Computed values

Formula  Symmetry  Method  Remark  E_form [eV atom⁻¹]  experiment
In2Al2P3As  Amm2  PET-OMAD-S+D3(BJ) (machine-learned potential)  -  -0.30  -
alpha-SnSe  Pnma  DFT-PBE  doubtful: it includes the strain energy of another functional's geometry  -0.43  formation enthalpy = -86.4 kJ/mol
InSc2N3  Immm  DFT (LDA)  -  -1.75  -
FeCu  R-3m  PET-OMat-S (machine-learned potential)  -  0.16  FeCu (alloy, Fm-3m): formation enthalpy = 25.99 kJ/mol (DSC heat of decomposition into Fe and Cu)
TiGeSi  C2/c  DFT-r2SCAN  doubtful: it includes the strain energy of another functional's geometry  -0.44  -
GeSi2O6  C2  SevenNet-l3i5 (machine-learned potential)  -  -2.39  -
TaMoC2  P4/mmm  PET-MAD-S 1.6 (machine-learned potential)  -  -0.31  -
SnCO4  Cc  DFT-PBE  doubtful: it includes the strain energy of another functional's geometry  -1.11  -